Calculated properties

Experimentally, LaScO3 (Pnma) has a band gap of 6.0 eV (onset of optical conductivity). We ran HSE06 on lanthanum scandium oxide (space group I4/mcm) and found that its calculated least direct gap is 4.69 eV and its calculated band gap with spin-orbit coupling is 4.67 eV.

When α-silver aluminium oxide is calculated with r2SCAN+rVV10, the net moment is 0.0 μB/atom.

When Cd4InO5 (space group I4/m) (spin-orbit: if heavy) is calculated with r2SCAN with the coupling to phonons, the Sommerfeld coefficient γ in r2SCAN, with any correction for spin-orbit coupling is 2.36 mJ/(mol K²).

When PbThTeO$_6$ (space group P2$_1$2$_1$2$_1$) is calculated with r2SCAN, the volume is 15 Å³/atom.